Simulation summary

Within HSE06, MoLi₆N₄ (P4₂/nmc) is found to have a calculated energy gap of 3.92 eV.

AGSe (P4̄m2) was studied in r²SCAN+rVV10, where its volume equals 24.4 Å³ per atom. Measurements on AgGaSe2 (I-42d) find a volume of 24.42 Å³/atom (diffraction).

lead telluride (P6₃/mmc) was studied in r²SCAN+rVV10, where its E_f equals -0.48 eV per atom. Experimentally, PbTe (Fm-3m) has a formation enthalpy of -70.6 kJ/mol (at 298 K).

Lu₃BO₁₂C₃ (R32) was studied in r²SCAN, where its calculated energy gap equals 5.09 eV.

AlLiCs₂H₆ (Fm3̄m) was studied in r²SCAN+rVV10, where its calculated density equals 3.44 g/cm3 and its atomisation energy per atom equals 2.43 eV per atom.

Within r²SCAN+rVV10, from the Fermi surface, ZrRuAs (P-62m) is found to have a mean plasma frequency of 2.77 eV.

Within r²SCAN, monoclinic arsenic tritelluride is found to have a calculated energy gap of 0.55 eV. When As2Te3 (C2/m) is measured, the band gap is 1.0 eV (298 K).

LaB6 (Pm-3m) was studied in PBEsol, where its ρ(300 K) equals 6.9 uOhm cm. As measured, LaB6 (Pm-3m) has a resistivity of 15 μΩ cm (CaB6 type).

Zr5GeSb3 (P63/mcm) was studied in r²SCAN, where its volume equals 21.2 Å³ per atom.

Within r²SCAN, Sm₂BaO₄ (Pnma) is found to have a calculated density of 7.19 g/cm3 and a formation energy ΔEcp relative to the most competing phases of -27 meV/atom.

Within r²SCAN, BeCuSr₂Si₂ (P6̄m2) is found to have a volume of 22.1 Å³ per atom.

Hf₂P₃Se (P4mm) was studied in r²SCAN, where its magnetization M equals 0.00 μB/atom.

ZnK₄P₂ (R3̄m) was studied in r²SCAN, where its volume equals 34.1 Å³ per atom. In the lab, it shows a volume of 34.53 Å³/atom (diffraction).

NiZr₂P₂ (P6₃/mmc) was studied in r²SCAN, for the best-conducting or the mean polarisation (remark: above a zero of ε1 at 0.31 eV that is too damped to count), where its energy of the lowest-lying plasmon mode for the most conducting or the mean polarization equals 19.42 eV.

GeBrF (Pnma) was studied in r²SCAN+rVV10, where its calculated energy gap equals 3.42 eV.

In₃Li₂ (I4₁/amd) was studied in r²SCAN, where its formation energy ΔEcp relative to the most competing phases equals 13 meV/atom and its density of states at the Fermi energy equals 0.28 per eV per atom.

Within r²SCAN+rVV10, MgNaKP (P4/nmm) is found to have a calculated energy gap of 0.00 eV.

MoNbAgO₆ (Cm) was studied in r²SCAN with independent particles and HSE06's gap, at 589 nm, where its Δn at 589 nm (for hν < direct Eg) equals 0.417 and its real part of the refractive index at 589 nm (provided the direct gap exceeds the photon energy) equals 2.48.

AcNaGeSe₄ (P2₁) was studied in r²SCAN, where its calculated density equals 4.88 g/cm3 and its atomisation energy per atom equals 3.98 eV per atom.

Within r²SCAN, CdGeS₃ (I4̄2d) is found to have a volume of 24.7 Å³ per atom.

CdLu₂Se₄ (Fd3̄m) was studied in r²SCAN+rVV10, where its highest hole effective mass in any crystal direction equals 0.78 m_e, its VB1–VB2 splitting at the VBM equals 0.00 eV, its smallest vertical gap to the next band up among states near the conduction band edge equals 1.27 eV, its smallest separation ΔE_min to the next band for near-edge hole states equals 0.00 eV, its splitting between the spin-up and spin-down conduction band minima equals 0.00 eV and its magnitude of the exchange splitting of the valence band edge equals 0.00 eV.

InRbTe₂ (I4/mcm) was studied in r²SCAN+rVV10, where its lowest optical phonon frequency equals 49 1/cm and its highest optical phonon frequency for q → 0 including the nonanalytic term equals 188 1/cm.

CaCu3Zn2 (P6/mmm) was studied in r²SCAN, where its magnetization M equals 0.00 μB/atom.

Within r²SCAN, from the optical spectrum, PtCa₂Ge₃ (P6/mmm) is found to have a conduction-electron plasma energy of 3.32 eV.